Computed values

LDA run on chalcopyrite silver aluminum selenide (I-42d) finished: formation energy per atom = -0.57 eV atom⁻¹
PET-MAD-S 1.6 (machine-learned potential) run on Ag2CdS4Zr (I-42m), -1.5% biaxial strain in the (100) plane, other dimensions held finished: strain energy per atom = 4.243 meV atom⁻¹, mean biaxial stress (tension positive) = -1.905 GPa
r²SCAN+rVV10 run on wurtzite AlAs (P63mc) finished: volume = 22.7 A^3/atom; vs lab value: AlAs (F-43m): volume 22.67 Å³/atom (diffraction)
GW (G0W0@r²SCAN) run on InN4Sc2Y (R3m) finished: calculated energy band gap = 1.62 eV
PBEsol run on S5TeZn6 (P3m1) finished: volume = 20.6 A^3/atom
PBEsol+DMFT run on Ag2MnInO4 (C2/m) finished: largest lasting magnetic moment of any d shell in the paramagnetic regime = 3.916 μ_B, largest instantaneous d-shell magnetic moment = 3.990 μ_B
PET-MAD-S 1.6+D3(BJ) (machine-learned potential) run on Be2Zn3CdS4Te2 (P1) finished: compression modulus = 67 GPa
BEEF-vdW run on Ge2MgPtSr (I-4m2) finished: N(E) within ~0.2 eV of E_F = 0.356 states/eV per atom, G_VRH = 38.41 GPa, Hill-averaged Young's modulus = 96.09 GPa, elastic stiffness constant C11 = 112.1 GPa, elastic stiffness constant C12 = 28.57 GPa, elastic stiffness constant C13 = 44.41 GPa
PET-OMAD-S (machine-learned potential) run on BaIn2Te4 (Cccm) finished: formation energy per atom = -0.75 eV atom⁻¹
AM05+SOC run on Nb2VMo (Fm-3m) finished: calculated energy band gap = 0.00 eV
optB88-vdW run on Ti3TaCN3 (P4/mmm) finished: N(E) within ~0.2 eV of E_F = 0.401 states/eV per atom
revPBE0 run on Mn3S2Te2Zn (Pm), +3.6% shear strain between [001] and [010] finished: net spin moment = 0.00 Bohr magnetons per atom
rVV10 run on XeBr2 (I4/mmm) finished: volume = 43.3 A^3/atom
CAM-B3LYP run on ordered MgSnSe1.5Te0.5 (Cm), -3% biaxial strain in the (100) plane finished: calculated E_g^dir = 3.060 eV
HSE06 run on ordered In0.5Al0.5P0.5As0.5 (Pmm2) finished: calculated energy band gap = 1.84 eV
LDA run on Al5P4Sb (Imm2) finished: volume = 21.4 A^3/atom
PBEsol run on BCu2GaS4 (I-4) finished: calculated energy band gap = 1.79 eV
r²SCAN+D3(BJ)+SOC run on In2Ga4NP4As (P1) finished: volume = 20.2 A^3/atom
HSEsol run on TiCr2 (Fd-3m), +3% biaxial strain in the (001) plane, other dimensions held (remark: without LO-TO splitting) finished: highest-frequency Γ mode without LO–TO splitting = 370 cm^-1
HSE06 run on CoGe4Pd (R-3m), -2% biaxial strain in the (0001) plane (remark: doubtful) finished: strain energy per atom = 8.415 meV atom⁻¹
WC run on Be2Zn2SeS3 (C2) finished: calculated E_g^dir = 2.757 eV
r2SCAN run on ordered Zr0.25Ti0.75Cu (P4mm) (remark: doubtful) finished: EPC constant λ = 0.343
HSE06 run on LaTaAsO (P4/nmm), on the lattice of LaTaPO finished: N(E) within ~0.2 eV of E_F = 0.337 states/eV per atom
r2SCAN run on BiPtTe (Pmn21), +0.8% uniaxial strain along [001] finished: calculated energy band gap = 0.00 eV; vs lab value: unstrained BiPtTe (pyrite type): band gap 0 eV (a metal, no gap)
r2SCAN run on LuO2ScY6 (Fm-3m) finished: ρ = 5.549 g cm⁻³, average nearest-neighbor distance ⟨d_NN⟩ = 2.652 Å, lattice parameter along the a axis = 9.796 Å, average bond length from Sc to its 12 closest atoms = 3.463 Å, average bond length from Lu to its 12 closest atoms = 3.463 Å
PET-OMat-S (machine-learned potential) run on ordered Ga0.25Al0.75As0.5Sb0.5 (P3m1), +3.38% shear strain between [0001] and [11-20] finished: minimum optical phonon frequency ω_min at the Γ point (imaginary modes negative) = 40.82 cm^-1
GW (G0W0@HSE06) run on CaO3Sr2 (P-3m1) finished: calculated E_g^dir = 5.954 eV
PET-OMAD-S (machine-learned potential) run on HfScZr3 (Cm) finished: compression modulus = 82 GPa
PBEsol+D3(BJ)-ATM run on ZnRh2In (Fm-3m), on the lattice of LiRh2In (remark: doubtful) finished: ⟨v_F⟩ = 7.025 10⁵ m/s
r2SCAN run on Sc3Pd2Zn (P4/mmm) finished: electrical resistivity at 300 K = 18.3 μΩ-cm
AM05 run on Cu2Se3Si (Imm2) finished: N(E) within ~0.2 eV of E_F = 0.101 states/eV per atom
MS0 run on CaPt2Y (P4/mmm), -1.5% uniaxial strain along [001] finished: N(E) within ~0.2 eV of E_F = 0.409 states/eV per atom, ⟨v_F⟩ = 7.340 10⁵ m/s, strain energy per atom = 1.150 meV atom⁻¹, σ_uniaxial (tensile > 0) = -1.367 GPa